Computed values

In the lab, CaTiO3 (Pnma) shows a formation enthalpy of -1661 kJ/mol, or -3.442 eV/atom (298 K, Kubaschewski's thermochemical tables). Within LDA, CaTiO3 (calcium titanate) in Imma, #74 (remark: doubtful: it includes the strain energy of another functional's geometry) is found to have a ΔH_f of -3.53 eV/atom.

Within PBE+D3(BJ), ordered AlP0.8As0.2 in Imm2, #44 (remark: doubtful: it includes the strain energy of another functional's geometry) is found to have a ΔH_f of -0.54 eV/atom.

Within optB88-vdW, RuC2 in Pmmn, #59 (remark: doubtful: it includes the strain energy of another functional's geometry) is found to have a ΔH_f of 0.51 eV/atom.

Hg4SeTeS2 in Pmm2, #25 was studied in LDA, where its ΔH_f equals -0.21 eV/atom.

Within PET-OMAD-S (machine-learned potential), a two-dimensional structure of NbWS4 is found to have a ΔH_f of -1.02 eV/atom.

Within PBEsol, RuNiGe2 in Pmn21 is found to have a ΔH_f of -0.34 eV/atom.

When MgSb2O6 (bystromite (tetragonal), P42/mnm) is measured, the formation enthalpy is -1743 kJ/mol (powder, 298.15 K, high-temperature oxide melt solution calorimetry). Within MS2, MgSb2O6 in C2/m (remark: doubtful: it includes the strain energy of another functional's geometry) is found to have a ΔH_f of -1.79 eV/atom.

Mg2CdZnO4 in Pm, #6 was studied in MACE-MPA-0 (machine-learned potential), where its ΔH_f equals -2.04 eV/atom.

TiHfCN in Pm, #6 was studied in r²SCAN, where its ΔH_f equals -1.57 eV/atom.

Hf6Al2CN in C2/m, #12 was studied in revPBE (remark: doubtful: it includes the strain energy of another functional's geometry), where its ΔH_f equals -0.79 eV/atom.

Ag2CoSn in P4/nmm, #129 was studied in PBEsol, where its ΔH_f equals 0.06 eV/atom.

Experimentally, ZnSiP2 (I-42d) has a formation enthalpy of -123.9 kJ/mol. Within LDA, chalcopyrite-type zinc silicon phosphide is found to have a ΔH_f of -0.34 eV/atom.